Computed values

As measured, BaSi2 (orthorhombic, Pnma) has a highest zone-centre phonon of 486 cm⁻¹ (film, Raman microscopy). According to HSE06, trigonal BaSi2 (biaxially strained by +1.5% in the (10-10) plane) (remark: without LO-TO splitting) has a highest-frequency Γ mode without LO–TO splitting of 408 cm-1.

At the SevenNet-0 (machine-learned potential) level, ZnPd2In (space group No. 123) (remark: without LO-TO splitting) shows a highest-frequency Γ mode without LO–TO splitting of 173 cm-1.

According to HSE06, TiZr4 (space group R-3m) (remark: without LO-TO splitting) has a highest-frequency Γ mode without LO–TO splitting of 177 cm-1.

In experiments on unstrained BiVO4 (C2/c), the highest zone-centre phonon is 831 cm⁻¹ (295 K, Raman scattering). At the PBEsol level, tetragonal scheelite BiVO4 (biaxially strained by +2% in the (001) plane) (remark: without LO-TO splitting) shows a highest-frequency Γ mode without LO–TO splitting of 796 cm-1.

According to HISS, RuRhInSn (space group No. 216) (remark: without LO-TO splitting) has a highest-frequency Γ mode without LO–TO splitting of 185 cm-1.

According to LDA, K2PbSnP2 (space group No. 156) (remark: without LO-TO splitting) has a highest-frequency Γ mode without LO–TO splitting of 310 cm-1.

At the PBEsol level, Ba4N2HBr (space group No. 166) (biaxially strained by -0.75% in the (0001) plane) (remark: without LO-TO splitting) shows a highest-frequency Γ mode without LO–TO splitting of 725 cm-1.

According to r2SCAN, Ag3NbS2TeSe (space group No. 8) (remark: without LO-TO splitting) has a highest-frequency Γ mode without LO–TO splitting of 392 cm-1.